Simulation summary

When hexagonal SrGa<sub>2</sub> (P6/mmm, #191) is calculated with r2SCAN+rVV10, the shear modulus G is 38 GPa and the modulus of elasticity in tension is 91 GPa. When the (01-18) rhombohedral ZrTa<sub>2</sub>C<sub>2</sub> surface (R-3m, #166) is calculated with r2SCAN+rVV10, the vacuum work function is 3.62 eV. We ran DFT-r2SCAN on EuSi (Cmcm) and found that its volumetric mass density is 5.99 g/cm^3, its decomposition energy ΔE<sub>d</sub> (compound minus competing phases) is -40 meV atom⁻¹, its cohesion energy is 4.10 eV atom⁻¹ and its DOS at E<sub>F</sub> is 0.82 per eV per atom. When it is measured, the density is 5.693 g/cm³ (X-ray). When the (201) surface of Ag16In15SbSe16S16 (C2) is calculated with DFT-r2SCAN, the surface formation energy is 0.37 J/m2. We ran DFT-r2SCAN on orthorhombic ErPt (Pnma, #62) and found that its ΔH<sub>f</sub> is -1.44 eV atom⁻¹. Measurements on it find a formation enthalpy of -237 kJ/mol (powder, direct synthesis calorimetry). We ran DFT-r2SCAN on tetragonal Ag<sub>3</sub>BeTe<sub>4</sub> (I-42m, #121) and found that its bulk modulus is 49 GPa. We ran RPBE on the (0001) rhombohedral Pt<sub>2</sub>Se<sub>3</sub> surface (R-3m, #166) (remark: on (0001), nearest to Se) and found that its DFT-RPBE CO<sub>2</sub> dissociation barrier starting from the gas-phase molecule is 3.95 eV, its E<sub>ads</sub>(dissociated CO<sub>2</sub>, adjacent fragments, RPBE) is 3.09 eV and its transition-state energy E<sub>TS</sub> for dissociative adsorption of CO<sub>2</sub> with the RPBE functional is 3.95 eV. We ran DFT-r2SCAN on SmP3O9 (C2221) and found that its volumetric mass density is 3.76 g/cm^3 and its decomposition energy ΔE<sub>d</sub> (compound minus competing phases) is -13 meV atom⁻¹. We ran DFT-r2SCAN on a neutral Hf-site vacancy in monoclinic Sr<sub>2</sub>Hf<sub>3</sub>O<sub>8</sub> (C2/m, #12) and found that its ΔM<sub>tot</sub> per vacancy is 2 μ_B. We ran DFT-r2SCAN on monoclinic Hf<sub>2</sub>CuGa<sub>3</sub> (Cm, #8) and found that its mean formation energy of a set of vacancies is 1.40 eV. When Cd8Zn23AuTe32 (P-42m) is calculated with r2SCAN+rVV10, the volumetric mass density is 5.84 g/cm^3, the decomposition energy ΔE<sub>d</sub> (compound minus competing phases) is 25 meV atom⁻¹, the cohesion energy is 2.57 eV atom⁻¹ and the DOS at E<sub>F</sub> is 0.20 per eV per atom. We ran the study of doping limits (r2SCAN, against HSE06's band edges) on HgBeS2 (I-42d) and found that its n-type Fermi-level limit below E<sub>C</sub> is 0.50 eV, its p-type doping limit above the VBM is 0.06 eV and its larger of the n-type and p-type doping limits is 0.50 eV. We ran the study of adsorption in BEEF-vdW (on RPBE's structures) on the (20-21) hexagonal ordered Hf<sub>0.25</sub>Zr<sub>0.75</sub> surface (P6<sub>3</sub>/mmc, #194) and found that its standard deviation of the hydrogen adsorption energy over the BEEF-vdW ensemble is 0.07 eV. When rhombohedral CrMoF<sub>6</sub> (R-3, #148) is calculated with r2SCAN+U, the maximum atomic magnetic moment μ<sub>max</sub> is 2.38 μ_B, the saturation magnetization is 0.00 T and the energetic preference for ferromagnetism over the lowest-lying alternative ordering is -8 meV per magnetic atom. We ran DFT-r2SCAN on tetragonal HfCu<sub>2</sub> (I4/mmm, #139) and found that its ΔH<sub>f</sub> is -0.12 eV atom⁻¹. We ran the study of a defect (r2SCAN, against HSE06's band edges) on Ni at an interstitial site in hexagonal InAlO<sub>3</sub> (P6<sub>3</sub>/mmc, #194) and found that its defect formation energy E<sub>f</sub> (E<sub>F</sub> at midgap, most favorable chemical potentials) is 2.70 eV and its interstitial formation energy at mid-gap (elemental reference) is 2.70 eV.